1. Nb2ZrTaW4Si4 (Amm2, No. 38): r2SCAN+SOC cell volume per atom 15.5 Å^3/atom
2. B5AlN4P2 (R3, No. 146), +0.5% biaxial strain in the (0001) plane: DFT-HSE06 cell volume per atom 8.9 Å^3/atom
3. CsO3Cl (R3m): DFT-r2SCAN cell volume per atom 19.6 Å^3/atom; vs experiment: volume = 19.67 Å³/atom (298 K, diffraction)
4. A15 Cr3Pt, +2.25% biaxial strain in the (111) plane: r2SCAN-L cell volume per atom 12.7 Å^3/atom; vs experiment: unstrained Cr3Pt (Pm-3n): volume = 13.08 Å³/atom (diffraction)
5. ZrAg6Al (P4/mmm, No. 123): MACE-MPA-0 (machine-learned potential) cell volume per atom 18.3 Å^3/atom
6. Sc2Ni2Zn (Immm): DFT-PBEsol cell volume per atom 15.3 Å^3/atom
7. CoPt2Cu2 (P-3m1), -1.2% uniaxial strain along [0001]: PET-OMat-S (machine-learned potential) cell volume per atom 13.4 Å^3/atom
8. W3Se4STe (Cm, No. 8): GFN1-xTB (tight binding) (remark: doubtful: it relaxed to a cell whose proportions differ from the given one's by over 8%) cell volume per atom 18.5 Å^3/atom